Calculated properties

orthorhombic Sc6AlN7 (Immm, orthorhombic), -0.8% biaxial strain in the (001) plane by hybrid DFT (HSE06) -> volume 10.8 Å³ per atom
rhombohedral La2PdTe (R-3m, rhombohedral) by hybrid DFT (HSE06) -> volume 31.3 Å³ per atom
orthorhombic WGeSi (Cmmm, orthorhombic) by r²SCAN+SOC -> volume 14.2 Å³ per atom
RhTeS2 (C2/m), +1.6% biaxial strain in the (001) plane by DFT (r2SCAN) -> volume 21.7 Å³ per atom
anhydrite (CaSO4) (Cmcm), +0.8% uniaxial strain along [100] by PET-OMat-S (machine-learned potential) -> volume 13.3 Å³ per atom; vs measured: unstrained CaSO4 (Cmcm): volume = 12.71 Å³/atom (diffraction)
orthorhombic Rb2AsPSe6 (Imm2, orthorhombic) by DFT (r2SCAN) -> volume 32.4 Å³ per atom
rhombohedral MgSi2 (R-3m, rhombohedral) by r²SCAN+rVV10 -> volume 19.0 Å³ per atom
hexagonal WTi4C5 (P-6m2, hexagonal) by optB86b-vdW -> volume 10.6 Å³ per atom
monoclinic HfSn2PtS8 (C2/m, monoclinic), -1.5% biaxial strain in the (100) plane by PET-OMAD-S (machine-learned potential) -> volume 21.6 Å³ per atom
Al4Se3S2 (C2/m) by DFT (LDA) -> volume 18.9 Å³ per atom
monoclinic YGaAl2N4 (Cm, monoclinic) by DFT (r2SCAN) -> volume 12.5 Å³ per atom
monoclinic ordered CuGaS0.5Te1.5 (C2, monoclinic) by N12 -> volume 24.6 Å³ per atom
monoclinic Li2CdSnSe2Te2 (C2, monoclinic) by PBEsol+D3 -> volume 27.8 Å³ per atom
tetragonal PbGeTe4 (I422, tetragonal) by AM05 -> volume 30.6 Å³ per atom
cubic BaF2 (Fm-3m), started as fluorite by DFT (LDA) -> volume 18.5 Å³ per atom; vs measured: volume = 19.86 Å³/atom (diffraction)
rhombohedral tantalum disulfide (R-3m, rhombohedral) by DFT (LDA) -> volume 18.7 Å³ per atom; vs measured: TaS2 (Fmm2): volume = 35.06 Å³/atom (diffraction)
In5NP4 (R3m) by DFT (r2SCAN) -> volume 23.6 Å³ per atom
orthorhombic LiO2Cl (Cmcm, orthorhombic), at 3 GPa by r²SCAN+rVV10 -> volume 12.1 Å³ per atom; vs measured: LiO2Cl (P42/ncm) at ambient pressure: volume = 14.35 Å³/atom (293 K, diffraction)
hexagonal Ta4WN5 (P-6m2, hexagonal) by hybrid DFT (HSE06) -> volume 10.5 Å³ per atom
monoclinic Mg6NbV2Pb3 (C2/m, monoclinic) by DFT-PBEsol -> volume 20.0 Å³ per atom
tetragonal RbAuC2 (P4/mmm, tetragonal), -1.5% uniaxial strain along [001] by DFT-PBEsol -> volume 25.3 Å³ per atom
tetragonal SrPdRhGe2 (I-4m2, tetragonal) by LAK -> volume 20.3 Å³ per atom
monoclinic BaSr2Zn3O6 (C2, monoclinic) by AM05 -> volume 15.7 Å³ per atom
tetragonal SrGeN2 (I-42d, tetragonal) by WC -> volume 14.4 Å³ per atom
Sc3NiGa3Ge2 (P-62m) by DFT (r2SCAN) -> volume 16.8 Å³ per atom
cubic perovskite barium metasilicate by optPBE-vdW -> volume 11.2 Å³ per atom
monoclinic ZrPt2S5Se (Cm, monoclinic) by rVV10 -> volume 21.9 Å³ per atom
tetragonal ordered Ba0.75Ca0.25Se (P4/mmm, tetragonal), -1.5% uniaxial strain along [110] by PET-OMat-S (machine-learned potential) -> volume 34.6 Å³ per atom
r-boron nitride, at 1.5 GPa by r²SCAN+rVV10 -> volume 8.5 Å³ per atom; vs measured: BN (F-43m) at ambient pressure: volume = 5.91 Å³/atom (diffraction)
orthorhombic LaScO3 (Pnma), +1.6% biaxial strain in the (001) plane by DFT-PBEsol -> volume 13.3 Å³ per atom; vs measured: unstrained LaScO3 (Pnma): volume = 13.31 Å³/atom (diffraction)
trigonal BaIrRhO6 (P312, trigonal) by HISS -> volume 14.6 Å³ per atom
tetragonal Ag2AuIn (P4/mmm, tetragonal) by DFT-PBEsol -> volume 17.8 Å³ per atom